Simulation summary

Crystal & Space group & Case & Functional & Remark & Result & observed \\
\hline
Ti$_4$TaMo$_3$Al$_2$ & P4mm & - & PBEsol & - & E$_{form}$ -0.26 eV/atom & - \\
Dy4Pt4BiSb3 & P-43m & - & r²SCAN & - & E$_{form}$ -1.18 eV/atom & - \\
KAuSe$_2$O$_8$ & P$\bar{1}$ & on the lattice of RbAuSe2O8 & PBE0 & - & calculated energy gap 4.40 eV & - \\
CsRbAu$_2$Te$_2$Se$_4$ & C2 & +1% uniaxial strain along [100], other dimensions held & HSE06 & - & calculated energy gap 1.74 eV & - \\
CuCrO$_2$ & Cmcm & at 3 GPa & r²SCAN & - & mean atomic volume 10.6 Å^3/atom & CuCrO2 (R-3m) at ambient pressure: volume = 10.91 Å³/atom (diffraction) \\
HfSe$_2$ & R$\bar{3}$m & +3% biaxial strain in the (0001) plane & HSE06+D3 & - & mean atomic volume 27.4 Å^3/atom & - \\
Sc$_4$TiVNi$_6$ & C2/m & - & PBEsol & without LO-TO splitting & highest Γ-point phonon frequency 280 cm⁻¹ & - \\
LaGeN2F & Cmcm & - & vdW-DF-C09 & - & electron effective mass 0.68 mₑ & - \\
Ti$_4$SnGeAs$_2$Te$_4$ & I$\bar{4}$2m & at 1.5 GPa & BEEF-vdW & - & calculated energy gap 0.00 eV & - \\
Ni$_2$InSn & Cmcm & - & MACE-MPA-0 (machine-learned potential) & - & lowest optical-branch frequency at the BZ center (negative for an imaginary mode) 46.13 cm⁻¹ & - \\
GaAl$_3$AsBi$_3$ & P3m1 & - & optB88-vdW & - & calculated energy gap 0.00 eV & - \\
Cu$_3$Si & P4/mmm & on the lattice of Ru3Si & LDA & - & density of electronic states g(E) within roughly 0.2 eV on either side of the Fermi level 0.290 states/eV per atom; average Fermi velocity 8.378 10⁵ m/s & - \\